Simulation summary

rhombohedral silver bismuth diselenide by DFT-PBEsol (remark: doubtful: the gap is so narrow that the bands may be crossed or inverted) → calculated band-gap energy 0.04 eV [lab value: AgBiSe2 (P-3m1): band gap 0.6 eV (at an unstated temperature)]
ZrSi5C3Ge3 [P3m1] by DFT-PBE (remark: doubtful: it includes the strain energy of another functional's geometry) → enthalpy of formation 0.09 eV per atom
ordered W0.5Mo0.5S2 [P-6m2] by optB88-vdW (remark: without LO-TO splitting) → maximum zone-center phonon frequency (no LO-TO splitting) 451 cm-1
WSSe, ultrathin sheet by GFN1-xTB (tight binding) → calculated band-gap energy 2.10 eV
LiAgSe [P4/nmm], biaxially strained by +1% in the (001) plane by DFT-PBEsol → out-of-plane strain normal to (001) -0.768 %
Cs3NiF5 [P4/mbm] by DFT-PBEsol (remark: doubtful: it includes the strain energy of another functional's geometry) → enthalpy of formation -2.35 eV per atom
NaCrO2 (sodium chromium oxide) [C2/m], +2.25% [010]/[001] shear strain by DFT-r2SCAN → average nearest-neighbor distance 2.089 Å, minimum first-shell coordination distance d_min of Cr 2.014 Å, maximum first-shell Cr–neighbour separation r_max 2.018 Å
Sn5Si7 [Cm] by PET-MAD-S 1.6 (machine-learned potential) (remark: without LO-TO splitting) → maximum zone-center phonon frequency (no LO-TO splitting) 465 cm-1
ordered Ga0.5Al0.5P0.5Sb0.5 [I2_12_12_1] by DFT-PBE → maximum first-shell P–neighbour separation r_max 2.460 Å
AlB5P6 [Cm], +0.8% strain applied along the [100] axis by DFT-PBE → lattice parameter along the a axis 5.823 Å, lattice constant b 10.00 Å, lattice parameter c 5.772 Å, ρ 2.800 g/cc, average nearest-neighbor distance 2.004 Å, minimum first-shell coordination distance d_min of P 1.956 Å
YGa2N3 [Immm] by DFT-PBEsol (remark: without LO-TO splitting) → maximum zone-center phonon frequency (no LO-TO splitting) 594 cm-1
ZrMoCN [P-3m1], biaxially strained by +3% in the (0001) plane by PET-MAD-S 1.6 (machine-learned potential) → strain energy per atom 27.20 meV per atom, ⟨σ_∥⟩ (tension positive) 12.55 GPa